[rVV10] Mg6TeS5 (space group Cm): lowest zone-center optical phonon frequency (negative if imaginary) = 81.82 cm⁻¹
[PET-MAD-S 1.6 (machine-learned potential)] ordered HgSe0.4Te0.6 (space group R3m, #160): K0 = 41 GPa
[evGW0@r2SCAN] ordered Mg0.5Cd0.25Zn0.25S (space group R3m, #160): theoretical Eg (direct) = 2.656 eV
[MS-PBEl] RhTaO4 (space group Cmmm, #65): near-Fermi-level density of states (DOS, window half-width ≈ 0.2 eV) = 0.071 states/eV per atom
[DFT (r2SCAN)] Mo3Pb (space group Pm-3n, #223): near-Fermi-level density of states (DOS, window half-width ≈ 0.2 eV) = 0.611 states/eV per atom
[PET-OMat-S (machine-learned potential)] GeSi2 (space group P-3m1, #164), pressurized to 2 GPa: mean atomic volume = 20.9 Å³/atom
[DFT-PBEsol] Ba4ZnCd (space group Cmmm), -1.5% biaxial strain in the (001) plane: theoretical electronic band gap = 0.00 eV
[r2SCAN+D3(BJ)-ATM] scheelite-type LuVO4 (space group I41/a, #88) (remark: without LO-TO splitting): highest phonon wavenumber at q = 0 (without LO–TO splitting) = 847 cm⁻¹ [experiment: highest zone-centre phonon = 830 cm⁻¹ (Raman)]
[PBE0] Rb2KNaAu4Se2S2 (space group Imm2) (remark: doubtful: the cell and its end members may not have kept one structure): ΔH_mix relative to RbKAu2SeS (Amm2) and RbNaAu2SeS (Amm2) = 3.709 meV per atom
[mBEEF] NbW3 (space group Immm, #71): near-Fermi-level density of states (DOS, window half-width ≈ 0.2 eV) = 0.377 states/eV per atom, mean Fermi speed = 8.167 10⁵ m/s
[SOGGA] MgTi2Cu3 (space group P4/mmm, #123), using the MgTi2Pd3 cell parameters: net magnetic moment μ = 0.18 μ_B/atom
[PET-MAD-S 1.6 (machine-learned potential)] spinel MgTi2O4, ε_[001] = +1%, uniaxial: lowest zone-center optical phonon frequency (negative if imaginary) = 130.9 cm⁻¹
[HSE12] Al3GaO4 (space group P1): theoretical Eg (direct) = 4.029 eV
[PET-MAD-S 1.6+D3(BJ) (machine-learned potential)] Cu2CdSiSe2Te2 (space group Fmm2, #42): E_form = -0.32 eV atom⁻¹
[PET-MAD-S 1.6 (machine-learned potential)] Mg5ZnS2Te4 (space group P3m1), +1.2% biaxial strain in the (0001) plane (remark: without LO-TO splitting): highest phonon wavenumber at q = 0 (without LO–TO splitting) = 370 cm⁻¹
[MACE-MPA-0 (machine-learned potential)] CaF2-type FeSi2 (remark: without LO-TO splitting): highest phonon wavenumber at q = 0 (without LO–TO splitting) = 276 cm⁻¹